Formula, Space group, Case, Theory, Remark, Result, experimental value
wurtzite ZnO, P63mc, "N substituting for O, 12.5% N", DFT (PBEsol), -, lattice constant a 3.219 angstrom; c 5.245 angstrom; average distance from the dopant site to its 4 nearest neighbors 1.927 angstrom; ΔV_atom/V_atom -0.272 %, -
TiNbRu4Al2, "R-3m, no. 166", -, DFT-LDA, doubtful, DOS within ~0.4 eV of E_F 0.466 states/eV per atom, -
CuSnP2, "I-42d, no. 122", "(1 1 0) surface plane, slab thickness = 3.9 Å", DFT (PBE), -, surface energy γ 0.63 J m⁻², -
TaNb2N3, "P-6m2, no. 187", "V_Nb⁰ defect, 24-atom supercell", DFT (PBEsol), -, average outward relaxation of the first-neighbor shell around the defect 0.086 angstrom; greatest distance moved by any host atom 0.116 angstrom, -
ZrPtSi2, "Pmma, no. 51", "V_Pt⁰ defect, 32-atom supercell", DFT-LDA, -, DOS within ~0.4 eV of E_F 0.508 states/eV per atom, -
antifluorite rubidium selenide, "Fm-3m, no. 225", "(1 1 1) surface plane, slab thickness = 18.4 Å", DFT (PBE), -, surface energy γ 0.14 J m⁻², -
NaIO2F2, "Cmcm, no. 63", "Hg_Na defect, 1/4 substitution", r2SCAN meta-GGA, -, calculated largest gap near E_F 2.428 eV; calculated occupied-unoccupied gap 0.496 eV, -
Ni2In3, -, "(0001) film, about 10 Å thick, with Ga for the outermost In", DFT (PBEsol), -, DOS within ~0.2 eV of E_F 0.410 states/eV per atom, -
MgPb2Br6, P-31m, -, DFT (PBEsol), -, ⟨ε_∞⟩ 5.003; directionally averaged long-wavelength refractive index 2.237, -
ordered W0.5Mo0.5S2, "Pm, no. 6", "W_Mo⁰ defect, 36-atom supercell", PBE+D3(BJ), -, average outward relaxation of the first-neighbor shell around the defect 0.001 angstrom; greatest distance moved by any host atom 0.006 angstrom, -
CsLaS2, "R-3m, no. 166", "Hf_La defect, 1/7 substitution", DFT (PBEsol), doubtful, total spin magnetic moment of the cell 0.103 Bohr magnetons; maximum local spin moment 0.007 Bohr magnetons, -
hexagonal cadmium sulfide, -, "(11-20) surface plane, slab thickness = 10.5 Å", DFT-LDA, -, surface energy γ 0.53 J m⁻², -
W3MoSe7Te, "P3m1, no. 156", "Te_i⁰ defect, supercell size: 36 atoms, reference: pure elements", DFT (PBE), doubtful: it includes the strain energy of another functional's geometry, E_form 2.84 eV, -
K4HgP2, R-3m, -, DFT (PBE), -, lattice constant a 5.700 angstrom; c 27.29 angstrom, "a = 5.671 Å (single crystal, single-crystal X-ray diffraction)"
Fe3CoB2, Fmm2, "(110) surface, 7.2 Å film", DFT (PBE), -, DOS within ~0.2 eV of E_F 0.769 states/eV per atom; near-E_F spin polarization -37.75 %; maximum local spin moment 2.569 Bohr magnetons, -
Mn2SbPSe6, "R3, no. 146", -, r2SCAN meta-GGA, -, calculated E_gap 0.00 eV, -
Ti3CrN4, P4/mmm, "P substituting for N (next to 1 Cr and 5 Ti), 1 in 16", r2SCAN meta-GGA, -, lattice constant a 3.035 angstrom; c 8.500 angstrom; average distance from the dopant site to its 6 nearest neighbors 2.282 angstrom; ΔV_atom/V_atom 4.049 %, -
In5GaSe6, "Cm, no. 8", "free-standing 2D crystal, 2-layer slab", PBE+D3(BJ), doubtful, VBM depth below vacuum 5.67 eV, -
WSTe, "R3m, no. 160", "free-standing 2D crystal, 1L", optB86b-vdW, -, cleaving energy 0.50 J m⁻², -
KLiAgI3, "Pmm2, no. 25", -, HSE06@PBE, -, calculated largest gap near E_F 3.608 eV; calculated occupied-unoccupied gap 3.608 eV, -
FeSi-type RuSi, P213, -, rSCAN, doubtful: it includes the strain energy of another functional's geometry, formation enthalpy -0.64 eV per atom, RuSi (phase not stated): formation enthalpy = -67 kJ/mol (298 K)
AlPb2NbO6, Pmm2, "N substituting for O (site 4 of 5), 8.33% N", DFT (PBE), -, total spin magnetic moment of the cell 0.999 Bohr magnetons; maximum local spin moment 0.457 Bohr magnetons, -
Cd3SSeTe, "P3m1, no. 156", "(11-20) surface plane, slab thickness = 4.4 Å", PBEsol+D3(BJ), -, VBM depth below vacuum 5.76 eV, -
Al3PAs2, "P3m1, no. 156", -, HSEsol, -, calculated E_g (direct) 2.993 eV, -
Ta3Nb5N8, P3m1, -, r2SCAN meta-GGA, -, DOS within ~0.4 eV of E_F 0.077 states/eV per atom, -
Co2PdNi2, "I4mm, no. 107", -, EAM (force field), -, min. optical phonon freq. at Γ (imag. as negative) 100.8 cm-1, -
HfVO4, "I41md, no. 109", "(1 1 0) surface plane, slab thickness = 9.5 Å", r2SCAN meta-GGA, -, maximum local spin moment 1.551 Bohr magnetons, -
wurtzite aluminum nitride, "P63mc, no. 186", "(11-20) surface plane, slab thickness = 7.8 Å", MACE-MPA-0 (machine-learned potential), -, surface energy γ 2.13 J m⁻², -
monoclinic NaOH, P21/m, "(010) surface, 5.1 Å film", DFT (PBEsol), -, surface energy γ 0.50 J m⁻², -
Mg6CuSb, Amm2, "In substituting for Mg (next to 10 Mg and 2 Sb), 2.08% In", DFT (PBEsol), -, DOS within ~0.4 eV of E_F 0.361 states/eV per atom, -
tungstenite (tungsten disulfide), "P63/mmc, no. 194", "As_S defect, biaxial ε_∥ = +3% on (0001), doping level 1/16", optB88-vdW, doubtful: it includes the strain energy of another functional's geometry, ΔE_sub 2.24 eV, -
ordered W0.25Mo0.75, "P4/mmm, no. 123", "V_Mo⁰ defect (next to 4 Mo and 4 W), 32-atom supercell", r2SCAN meta-GGA, -, DOS within ~0.4 eV of E_F 0.519 states/eV per atom, -